Simulation summary

MnPSe3 (C2/m), on the lattice of MnPS3 by rev-vdW-DF2 => D(E) averaged from about 0.2 eV below to about 0.2 eV above E<sub>F</sub> 0.543 states/eV per atom, spin polarization near E<sub>F</sub> 22.40 %, maximum site-projected spin moment 3.632 μB [measured: unstrained MnPSe3 (R-3): ordered moment 4.74 μB (for Mn, 4.2 K, neutron powder diffraction)]
PtCu2Al3 (P4/mmm) by r²SCAN => D(E) averaged from about 0.2 eV below to about 0.2 eV above E<sub>F</sub> 0.249 states/eV per atom
ZrWSi<sub>4</sub> (F222), on the lattice of TiWSi4 by GGA-PBE => D(E) averaged from about 0.2 eV below to about 0.2 eV above E<sub>F</sub> 0.285 states/eV per atom
delta-niobium mononitride by WC => D(E) averaged from about 0.2 eV below to about 0.2 eV above E<sub>F</sub> 0.436 states/eV per atom, ⟨v<sub>F</sub>⟩ 8.940 10⁵ m/s, polycrystalline shear modulus in the Voigt-Reuss-Hill approximation 131.9 GPa, isotropic Young's modulus in the Voigt–Reuss–Hill (VRH) scheme 348.8 GPa, second-order elastic constant C<sub>11</sub> 685.4 GPa, second-order elastic constant C<sub>12</sub> 146.9 GPa [measured: shear modulus 165 GPa (Voigt average of elastic constants measured by neutron scattering), Young's modulus 360 GPa (cubic, 298 K), C11 608 GPa (295 K, neutron scattering), C12 134 GPa (295 K, neutron scattering)]
Pd<sub>2</sub>GeSi (Pmn2<sub>1</sub>), +2% uniaxial strain along [010] by GGA-PBE => D(E) averaged from about 0.2 eV below to about 0.2 eV above E<sub>F</sub> 0.258 states/eV per atom, elastic strain energy 2.095 meV atom⁻¹, σ<sub>uniaxial</sub> (tensile > 0) 2.111 GPa
tetragonal molybdenum dioxide, +1.2% uniaxial strain along [001] by GGA-PBE (remark: doubtful) => D(E) averaged from about 0.2 eV below to about 0.2 eV above E<sub>F</sub> 0.269 states/eV per atom, spin polarization near E<sub>F</sub> 73.83 %
AgNiSn2 (P-3m1) by GGA-PBEsol => D(E) averaged from about 0.2 eV below to about 0.2 eV above E<sub>F</sub> 0.422 states/eV per atom, ⟨v<sub>F</sub>⟩ 7.789 10⁵ m/s
lanthanum monotelluride (Fm-3m), on the lattice of CeTe by GGA-PBEsol => D(E) averaged from about 0.2 eV below to about 0.2 eV above E<sub>F</sub> 0.617 states/eV per atom, ⟨v<sub>F</sub>⟩ 7.109 10⁵ m/s
Ag<sub>2</sub>Al<sub>3</sub> (P-3m1), -1.5% uniaxial strain along [0001] by r2SCAN+D4 => D(E) averaged from about 0.2 eV below to about 0.2 eV above E<sub>F</sub> 0.267 states/eV per atom
Ta2Nb3P5 (R-3m) by r²SCAN => D(E) averaged from about 0.2 eV below to about 0.2 eV above E<sub>F</sub> 0.663 states/eV per atom
zirconium mononitride (P6<sub>3</sub>/mmc), -1.5% biaxial strain in the (0001) plane by LDA => D(E) averaged from about 0.2 eV below to about 0.2 eV above E<sub>F</sub> 0.287 states/eV per atom
Ti<sub>5</sub>CN<sub>4</sub> (C2/m), +2.25% shear strain between [001] and [010] by GGA-PBEsol => D(E) averaged from about 0.2 eV below to about 0.2 eV above E<sub>F</sub> 0.349 states/eV per atom, elastic strain energy 3.350 meV atom⁻¹, shear stress component 5.081 GPa